Formula, Symmetry, Case, lab value, Functional, Computed smallest direct gap [eV]
(001) β-TaNO surface, -, 7.7 Å film, "bulk TaNO (P21/c): smallest direct gap 2.67 eV (powder, optical)", GLLB-SC, 3.651
Ge2AsP, Cm, "sheet, 2 layers", -, PBE+D3(BJ), 1.028
monoclinic ZrSnS4, #10, "2D form, 3 layers", -, B3LYP, 2.066
Mg2HgZnTe4, R3m, "(11-20) surface, 9.1 Å film", -, RPBE, 1.881
(110) cubic Na2S surface, #225, 6.8 Å film, -, HSE06@PBE, 3.247
(11-20) trigonal CdHgZnSe3 surface, #156, 4.2 Å film, -, HSE, 2.616
(11-20) rhombohedral Pb3Sn2S2Se3 surface, #166, 4.3 Å film, -, GGA-PBE, 1.439
(100) rutile SnO2 surface, #136, 9.7 Å film, SnO2 (P42/mnm): band gap 3.5 eV (n-type electrode), HSE, 2.991
2H-MoTe2, -, "2D form, 3 layers", bulk MoTe2 (P63/mmc): smallest direct gap 1.06 eV (spectroscopic ellipsometry), r2SCAN+rVV10, 1.111
(11-20) ilmenite NaBiO3 surface, #148, 8.4 Å film, -, HSE, 2.418
KI, Pm-3m, "(110) surface, 6.1 Å film", "bulk KI (NaCl structure, Fm-3m): band gap 6.07 eV", PBE+SOC, 3.304
HfZrO4, Pc, -, -, GGA-PBEsol, 4.146
(0001) corundum-type In2S3 surface, -, 8.8 Å film, "bulk In2S3 (β, I41/amd): smallest direct gap 2.0 eV (300 K, optical)", PBE0@PBE, 3.433
(110) chalcopyrite AgAlS2 surface, -, 6.0 Å film, "bulk AgAlS2 (I-42d): band gap 3.13 eV (single crystal, room-temperature gap)", PW91, 1.978
(110) monoclinic LiAsSe2 surface, #12, 10.8 Å film, bulk LiAsSe2 (Cc): band gap 1.11 eV (powder), GGA-PBEsol, 0.495
(110) tetragonal Sc2InN3 surface, #139, 4.5 Å film, -, LDA, 0.998